First-principles data

Task: estimate the PBE result for LuCoNiO4 (R3m).
Answer: density 7.267 g/cm³, mean distance to the nearest neighbour 1.962 Å, lattice constant a 3.384 Å, lattice constant c 24.65 Å and mean distance from the Ni site to its 5 nearest neighbours 2.021 Å

Task: estimate the PBEsol result for Heusler InCo2Fe (Fm-3m, No. 225).
Answer: net moment 1.3 μB per atom

Task: estimate the WC result for a sheet of ZnMgSn6O8 (biaxially strained in plane by +4%).
Answer: hole mass (harmonic mean over directions) 4.512 m_e

Q: What does PBE give for AgRb3O2 (R-3c, No. 167)?
A: The density is 4.183 g/cm³, the mean distance to the nearest neighbour is 2.454 Å, the lattice constant a is 8.320 Å, the lattice constant c is 15.74 Å and the mean distance from the Ag site to its 2 nearest neighbours is 2.038 Å.

Task: estimate the LDA result for cubic PbCsF3 (uniaxially strained by -1% along [111]).
Answer: volume 21 Å³ per atom
When unstrained PbCsF3 (Pm-3m) is measured, the volume is 21.77 Å³/atom (diffraction).

Task: estimate the r²SCAN result for Al (Fm-3m).
Answer: density of states within about 0.2 eV of the Fermi level 0.363 states/eV per atom, mean Fermi velocity 15.24 10⁵ m/s and Young's modulus (Hill average) 120.2 GPa
Measurements on Al (Fm-3m) find a Young's modulus of 70 GPa (thin rod).

Task: estimate the PBE result for Pt5NiGe3Si (Amm2).
Answer: volume 16 Å³ per atom

Q: What does PET-OMAD-S (machine-learned potential) give for Li2Ge5 (P4/mbm, No. 127)?
A: The energy of formation is -0.1 eV per atom.

Task: estimate the PBE+U result for VCoTlO4 (Cm, No. 8).
Answer: volume 13 Å³ per atom

Task: estimate the r²SCAN result for SiGeP2O (P21, No. 4).
Answer: energy of formation -0.6 eV per atom

Q: What does PBE+D3(BJ) give for wurtzite LiBr?
A: The shear modulus (Hill average) is 5.54 GPa, the Young's modulus (Hill average) is 15.32 GPa, the energy relative to the rocksalt structure is 72.87 meV/atom, the Poisson's ratio (Hill average) is 0.382 and the longitudinal speed of sound in a polycrystal is 3.146 km/s.
Measurements on LiBr (NaCl structure, Fm-3m) find a shear modulus of 15.02 GPa (polycrystal, 298 K, Voigt-Reuss-Hill average of single-crystal constants, from single-crystal elastic constants) and a Young's modulus of 37.67 GPa (polycrystal, 298 K, Voigt-Reuss-Hill average of single-crystal constants, from single-crystal elastic constants). Measurements on LiBr (rock salt, Fm-3m) find a Poisson's ratio of 0.259 (300 K, Hill average of single-crystal elastic constants, ultrasonic pulse) and a longitudinal speed of sound of 3.613 km/s (300 K, Hill average of single-crystal elastic constants, ultrasonic pulse).

Q: What does r²SCAN give for Nb3C2 (P63/mmc, No. 194)?
A: The volume is 13 Å³ per atom.

Q: What does PBEsol give for Hg3S2Se (P3m1)?
A: The volume is 27 Å³ per atom.

Q: What does rSCAN give for ordered W0.75Mo0.25Se2 (P-6m2, No. 187) (using the W3MoS8 cell parameters)?
A: The mean electron mass is 0.37 electron masses.

Task: estimate the r2SCAN+rVV10 result for Pb3Ta3C4Ge2 (P3m1, No. 156).
Answer: volume 19 Å³ per atom

Task: estimate the LDA result for TiSiC2 (P3m1, No. 156) (+2% biaxial strain parallel to (0001), zero out-of-plane strain).
Answer: energy relative to the unstrained cell 12.76 meV/atom and mean in-plane stress, positive in tension 8.536 GPa